Within MACE-MPA-0+D3(BJ) (machine-learned potential), In<sub>3</sub>GaAlAs<sub>2</sub>Sb<sub>3</sub> [Cm, #8] is found to have a V/N of 29.6 A^3/atom. AgZn2AlS4 [I-42m] was studied in DFT (r2SCAN), where its V/N equals 20.4 A^3/atom. Within rVV10, BeZnI3Br [P1] is found to have a V/N of 34.3 A^3/atom. InGa3Al3N7 [R3m] was studied in DFT-PBEsol, where its V/N equals 11.5 A^3/atom. Fe<sub>2</sub>NiB<sub>2</sub> [P2/m, #10] was studied in r2SCAN+rVV10, where its V/N equals 8.7 A^3/atom. Within hybrid DFT (HSE06), In2NP [P3m1] (-1.5% biaxial strain in the (0001) plane) is found to have a V/N of 19.8 A^3/atom. Within DFT-PBEsol, Pd10CoNi [I4/mmm] is found to have a V/N of 14.0 A^3/atom. Ge5SSeTe3 [Cm] was studied in DFT (LDA), where its V/N equals 23.7 A^3/atom. Bi<sub>2</sub>Se<sub>2</sub>Te [Immm, #71] was studied in vdW-DF-C09 (remark: doubtful: it relaxed to a cell whose proportions differ from the given one's by over 8%), where its V/N equals 32.9 A^3/atom. Experimentally, Bi2Se2Te (R-3m) has a volume of 29.43 Å³/atom (diffraction). La<sub>2</sub>PtAl [Amm2, #38] was studied in DFT-PBEsol, where its V/N equals 25.9 A^3/atom. Within GFN1-xTB (tight binding), InAl4As4Sb [R3m] is found to have a V/N of 23.2 A^3/atom. Within hybrid DFT (HSE06), TiTe<sub>2</sub> [Pbcn, #60] is found to have a V/N of 27.0 A^3/atom. In experiments on TiTe2 (P-3m1), the volume is 26.76 Å³/atom (diffraction). Within DFT-PBEsol, HfTiGe<sub>4</sub> [Amm2, #38] (-1.2% biaxial strain in the (001) plane) is found to have a V/N of 16.3 A^3/atom. Ag<sub>2</sub>SrGeCl<sub>6</sub> [R3, #146] was studied in MACE-MPA-0 (machine-learned potential), where its V/N equals 28.2 A^3/atom. SnBiSe<sub>3</sub> [R-3, #148] was studied in r2SCAN+D3(BJ), where its V/N equals 29.4 A^3/atom. Within DFT-PBEsol, YScCSe [P6<sub>3</sub>mc, #186] is found to have a V/N of 17.7 A^3/atom.